Simulation summary

According to r2SCAN, LaS3Sc2 in #164 has an ε2^inter(0.5 eV) of 47, an ε2^inter(0.75 eV) of 12, an ε2^inter(1 eV) of 5.2, an ε2^inter(1.25 eV) of 3.4, an ε2^inter(1.5 eV) of 2.3 and an ε2^inter(2 eV) of 1.5.
At the r2SCAN level, WB4 in P63/mmc shows a bulk modulus of 305 GPa. As measured, WB4 (hexagonal hP10, P63/mmc) has a bulk modulus of 262.5 GPa (single crystal, 295 K, single-crystal X-ray diffraction under pressure to 54 GPa).
At the r2SCAN level, HfLiMnS4 in #74 shows an average electron effective mass of 0.96 mₑ.
According to r2SCAN+SOC, Ba2KN4Re in #4 has a valence-band spin splitting of 11 meV, a spin-splitting energy ΔE (CB) of 0.00 meV and a conduction-band spin-splitting constant α of 0.06 eV Å.
At the r2SCAN level, AuPd3Sn2 in #26 shows a CIELAB lightness L* of 78, an a* (CIELAB colour) of 2, a CIELAB b* of 6 and a CIELAB chroma C* of 6.
At the r2SCAN+rVV10 level, LaSe5Th4 in #12 shows an average Bader volume per La atom of 22.8 Å³, an average Bader volume per Th atom of 24.2 Å³ and an average Bader volume per Se atom of 28.7 Å³.
At the r2SCAN level, CaGa2Al2 in I4/mmm shows a volume of 19.7 Å^3/atom. As measured, CaGa2Al2 (I4/mmm) has a volume of 20.16 Å³/atom (diffraction).
At the r2SCAN level, Cu3F9Rh in #9 shows a C44 of 15.4 GPa, a C55 of 23.9 GPa, a C66 of 6.3 GPa, a C15 of -3.5 GPa, a C25 of -1.2 GPa and a C35 of -5.3 GPa.
At the r2SCAN level, Bi2Pd3Se2 in #12 shows a Pd 4d projected DOS at the Fermi level (states/eV per Pd atom) of 0.16, a Bi 6s projected DOS at the Fermi level (states/eV per Bi atom) of 0.014, a Bi 6p projected DOS at the Fermi level (states/eV per Bi atom) of 0.44 and a Se 4p projected DOS at the Fermi level (states/eV per Se atom) of 0.23.
At the r2SCAN+U level, Cl8NaPuSn2 in #2 shows an opposite-spin valence band edge below the VBM of 0.32 eV and a spin splitting between the conduction band edges of 1.43 eV.
According to r2SCAN+rVV10, Co2SeS3 in P-3m1 has a reflectance (λ = 450 nm) of 48 %, a reflectance (λ = 550 nm) of 49 %, a reflectance (λ = 633 nm) of 49 % and a reflectance (λ = 650 nm) of 48 %.
At the HSE06 level, Br6NaRbZr in #163 shows a calculated band-gap energy of 4.15 eV.